First-principles data

Fe-Co-Pd compound Fe3Co4Pd3 in P3m1; PBEsol+DMFT; largest lasting moment of a d shell in the paramagnet: 2.158 μB; largest instantaneous moment of a d shell: 2.585 μB
zirconium palladium antimonide (ZrPdSb) in Pnma, neutral Zr_{Pd}, supercell size: 24 atoms; HISS; density of states within about 0.4 eV of the Fermi level: 0.404 states/eV per atom
barium magnesium germanide (BaMg2Ge2) in I4/mmm; HSE06 (remark: doubtful: it includes the strain energy of another functional's geometry); formation energy: -0.52 eV per atom
Sn2Sb2Se5 in P-3m1, As_{Sb}, 1 of 8 replaced; SevenNet-l3i5 (machine-learned potential) (remark: doubtful: it includes the strain energy of another functional's geometry); substitution energy: 0.46 eV
C54 RuAl2, Na_{Al}, 1 of 32 replaced; HSE06 (remark: doubtful: it includes the strain energy of another functional's geometry); substitution energy: 4.42 eV
ordered ZnSe0.2Te0.8 in I-4m2, (100) slab, 8.5 Å thin film; HISS; calculated smallest direct gap: 2.827 eV
MgVI4 in R-3m; rVV10; largest spin moment on one atom: 2.783 μB
Zr-Ta-W compound Zr3TaW8 in P3m1; PET-OMat-S (machine-learned potential); volume: 18.4 Å³ per atom
barium aluminum telluride (BaAl2Te4) in P4/nbm, (100) slab, 16.9 Å thin film; BLYP+D3; ionization energy: 5.09 eV
Ni-Ag-Cu-In compound Ni2AgCuIn8 in P422; r2SCAN+rVV10; density of states within about 0.4 eV of the Fermi level: 0.411 states/eV per atom
strontium titanium oxide (SrTiO3) in R-3, (11-20) slab, 8.0 Å thin film; r²SCAN; ionization energy: 6.05 eV; vs expt.: SrTiO3 (cubic perovskite, Pm-3m): ionisation energy = 7.5 eV ((001) face, photoelectron spectroscopy)
Ru5Ni3 in P3m1, Cu substituting for Ru (site 2 of 5), 5% Cu; r²SCAN; spin polarisation near the Fermi level: -18.21 %; largest spin moment on one atom: 0.576 μB
Zr-Ta-Nb compound ZrTa8Nb2 in C2/m; PET-MAD-S 1.6 (machine-learned potential); lowest optical phonon at the zone centre (negative if imaginary): 55.72 cm⁻¹
USAs in P4/nmm; PBEsol; density of states within about 0.4 eV of the Fermi level: 1.599 states/eV per atom; spin polarisation near the Fermi level: 69.03 %; largest spin moment on one atom: 1.870 μB; vs expt.: ordered moment = 1.14 μB (for U, neutron diffraction)
InB4N4P in R3m, neutral N_{P}, supercell size: 40 atoms; HSE06; density of states within about 0.4 eV of the Fermi level: 0.104 states/eV per atom
Cu-Zn compound Cu6Zn in R-3, (10-11) slab, 4.2 Å thin film; vdW-DF3-opt2 (remark: doubtful: it includes the strain energy of another functional's geometry); surface energy: 1.90 J/m²
La3PdZn in C2/m, (100) surface, 8.2 Å film; r²SCAN; surface energy: 0.90 J/m²
Cr-Co compound Cr3Co in Cmcm, (001) slab, 6.0 Å thin film; PBEsol (remark: doubtful); mean distance to the nearest neighbour: 2.362 Å; distance between the film's outermost nuclei: 3.985 Å; shortest distance between two atoms: 2.297 Å
BaCu2P2 in P4/nmm, (100) surface, 8.5 Å film; vdW-DF-cx (remark: doubtful: it includes the strain energy of another functional's geometry); surface energy: 1.16 J/m²
WMo3SSe7 in P3m1; r2SCAN+rVV10; lattice constant a: 3.287 Å; lattice constant c: 26.05 Å
Ti-Co-Zn compound Ti5Co6Zn in Immm; r²SCAN; lowest optical phonon at the zone centre (negative if imaginary): 131.2 cm⁻¹
AlB2-type titanium diboride in P6/mmm; HSEsol; density of states within about 0.4 eV of the Fermi level: 0.109 states/eV per atom
Ru2Al3 in I4/mmm, Cu substituting for Al (next to 6 Al and 8 Ru), 1 in 15; HSE06; density of states within about 0.4 eV of the Fermi level: 0.219 states/eV per atom
Mg-Ga-Sn compound Mg14GaSn in P-6m2, neutral Mg_{i}, supercell size: 32 atoms; LDA; density of states within about 0.4 eV of the Fermi level: 0.359 states/eV per atom
strontium bismuth vanadium oxide (SrBiVO5) in P-1, F_{O} (site 3 of 5), 1 of 20 replaced; r²SCAN; net spin moment of the cell: 1 μB; largest spin moment on one atom: 0.710 μB
tantalum monophosphide (TaP) in I41md, neutral C_{i}, 36-atom simulation cell, Ta-rich chemical potentials; r2SCAN-L (remark: doubtful: it includes the strain energy of another functional's geometry); formation energy: 3.37 eV
Rh2NiSn in Fm-3m, (110) surface, 8.6 Å film; LDA; calculated band gap: 0.00 eV
Sc8C3Se3O in R-3m, neutral O_{i}, supercell size: 30 atoms; HSE06; density of states within about 0.4 eV of the Fermi level: 0.252 states/eV per atom
Sb2Se3, sheet; LDA; hole mass (harmonic mean over directions): 0.593 m_e
rubidium potassium iron oxide (Rb4K2Fe2O5) in Cm, In_{Fe} (site 1 of 2), 1 of 4 replaced; LDA+U; calculated gap between filled and empty levels: 0.662 eV
Ni2Ge3O8 in C2/m; LDA (remark: doubtful: it includes the strain energy of another functional's geometry); formation energy: -1.52 eV per atom
CoAg in P-3m1, Pd substituting for Ag, 1 in 18; N12; density of states within about 0.4 eV of the Fermi level: 0.785 states/eV per atom; spin polarisation near the Fermi level: -60.02 %; net spin moment of the cell: 29.05 μB; largest spin moment on one atom: 1.668 μB